Calculated properties

At the DFT (PBE) level, Ge1 O6 Sn1 Zn2 (space group R3) (at p = 16 GPa) shows a cell volume per atom of 10.1 Å³/atom.

According to r2SCAN+D3(BJ), Cd2 Mg1 O4 Sn1 (space group Amm2) (+2% uniaxial deformation along [010]) has a cell volume per atom of 15.0 Å³/atom.

According to PET-OMAD-S (machine-learned potential), NbMo (space group Cmm2) (-1% biaxial strain in the (001) plane) has a cell volume per atom of 16.2 Å³/atom.

When Ag1 Al1 (R-3m) is measured, the volume is 17.18 Å³/atom (diffraction). At the revPBE level, Ag1 Al1 (space group Fd-3m) shows a cell volume per atom of 17.9 Å³/atom.

According to PET-OMAD-S+D3(BJ) (machine-learned potential), Li2TaNbO6 (space group R3) has a cell volume per atom of 10.2 Å³/atom.

According to DFT (PBE), O6 Pb2 Sb1 V1 (space group Pmm2) has a cell volume per atom of 16.2 Å³/atom.

At the PET-OMAD-S (machine-learned potential) level, Cd5 S1 Se2 Te2 (space group R3m) shows a cell volume per atom of 29.7 Å³/atom.

At the PET-OMAD-S (machine-learned potential) level, Ag2 Y1 (space group I4/mmm) shows a cell volume per atom of 20.5 Å³/atom.

According to DFT (PBE), Ag3 Rb5 (space group P3m1) has a cell volume per atom of 59.5 Å³/atom.

Experiment gives unstrained Ba2 Cl1 P1 (R-3m) a volume of 35.15 Å³/atom (diffraction). According to PET-OMat-S (machine-learned potential), Ba2 Cl1 P1 (space group R-3m) (+4.5% uniaxial deformation along [1-100]) has a cell volume per atom of 37.2 Å³/atom.

At the PET-OMAD-S (machine-learned potential) level, As1 Ga3 In1 N3 (space group P3m1) shows a cell volume per atom of 14.9 Å³/atom.

When unstrained HfO2 (P21/c) is measured, the volume is 11.53 Å³/atom (diffraction). According to DFT (PBE), orthorhombic-II HfO2 (-1% (010) biaxial strain) has a cell volume per atom of 9.9 Å³/atom.

At the r2SCAN meta-GGA level, Co3 Pt2 Si10 (space group C2/m) shows a cell volume per atom of 13.8 Å³/atom.

At the DFT (PBE) level, Al1 Au1 Zn1 (space group F-43m) shows a cell volume per atom of 18.7 Å³/atom.

According to rev-vdW-DF2, Ge2 Sc2 Te5 (space group P-3m1) has a cell volume per atom of 28.5 Å³/atom.

At the r2SCAN meta-GGA level, Hf1 O6 Sn1 Sr2 (space group C2/m) shows a cell volume per atom of 13.5 Å³/atom.